DFT results

Formula & Symmetry & Case & lab value & Method & Average volume per atom [A^3/atom] \\
\hline
SnFe$_{3}$Ge$_{2}$ & P-6m2 & spin polarization neglected & - & PBEsol & 15 \\
HfSi$_{2}$O$_{6}$ & C222 & - & - & PET-MAD-S 1.6+D3(BJ) (machine-learned potential) & 17 \\
WMn2Al & Fm-3m & - & - & PET-OMat-S (machine-learned potential) & 13 \\
ScGa$_{2}$AlO$_{6}$ & R3 & -1% (0001) biaxial strain & - & PBEsol & 10 \\
bismuth(III) selenide (Bi$_{2}$Se$_{3}$) & Pnma & -1.5% (010) biaxial strain & unstrained Bi2Se3 (Pnma): volume = 28.11 Å³/atom (diffraction) & GFN1-xTB (tight binding) & 25 \\
Zn$_{4}$SiGe$_{3}$N$_{8}$ & P1 & uniaxial strain ∥ [010]: +1.2% & - & PET-OMAD-S (machine-learned potential) & 12 \\
theta-CuGa$_{2}$ & - & - & volume = 15.59 Å³/atom (diffraction) & PBEsol & 15 \\
Pt2GeSi & P21/c & - & - & WC & 16 \\